thenardite (Na2SO4) in Fddd, No. 70, +4.5% isotropic strain within the (001) plane
functional: PBEsol
a-axis lattice constant: 6.144 Å
unit-cell edge length b: 10.24 Å
unit-cell parameter c: 12.11 Å
density: 2.477 g/cm3
⟨dNN⟩: 1.729 Å
d_min(O–first shell): 1.497 Å
measured: Na2SO4 (oF56, Fddd): a = 5.86 Å (on the paper's own axes); unstrained Na2SO4 (thenardite, Fddd): density 2.66 g/cm³

Ga3AlPAs3 in Cm, No. 8
functional: HSE06@PBE
calculated band gap: 1.41 eV

SnGeO2 in P4mm, No. 99
functional: PBE0@PBE
calculated band gap: 1.96 eV

Li2BaTa2O7 in I4/mmm, No. 139, uniaxial [110] strain of -0.75%
functional: SCAN
calculated minimum direct energy gap: 2.945 eV

Er2NiAs2 in P63/mmc
functional: PBE
volume: 20.3 Å^3/atom

HfCl4 in C2/c, No. 15
functional: r2SCAN+D3(BJ)
direction-averaged optical dielectric constant: 3.117
zero-frequency electronic refractive index (directional average): 1.766

CaCd2P2 in P-3m1
functional: HSE06@PBE
calculated minimum direct energy gap: 1.693 eV
measured: band gap 1.58 eV (powder, photoluminescence)

Fe4O3S3 in R32, No. 155
functional: PET-OMat-S (machine-learned potential)
remark: not the ground state; without LO-TO splitting
highest-frequency Γ mode without LO–TO splitting: 495 cm⁻¹

ZrMoN2 in P-3m1, No. 164, +1% isotropic strain within the (0001) plane
functional: PBEsol
E(ε) − E(0): 3.371 meV/atom
avg. in-plane stress (+ = tension): 5.271 GPa

CaCu5-type LaNi5 in P6/mmm
functional: SevenNet-l3i5 (machine-learned potential)
E_f: -0.31 eV atom⁻¹
measured: formation enthalpy -159.1 kJ/mol (298 K, HCl solution calorimetry)

SrMg2N2 in P-3m1, No. 164, -3.6% isotropic strain within the (0001) plane
functional: PBEsol
direction-averaged optical dielectric constant: 6.240
zero-frequency electronic refractive index (directional average): 2.498

VTiSi in F-43m, No. 216
functional: LDA
magnetization M: 0.99 μ_B/atom

face-centered cubic Ag
functional: PBEsol
density of states within about 0.2 eV of the Fermi energy: 0.263 states/eV per atom
mean Fermi velocity ⟨vF⟩: 14.18 10⁵ m/s

ZrSiC2 in Cm, No. 8
functional: SevenNet-0 (machine-learned potential)
remark: without LO-TO splitting
highest-frequency Γ mode without LO–TO splitting: 752 cm⁻¹

ZrReS2Te2 in P-6m2, No. 187
functional: rev-vdW-DF2
calculated band gap: 0.00 eV

MgGeO2 in P4mm, No. 99, at 6 GPa
functional: PBE
conduction-band effective mass: 0.96 m_e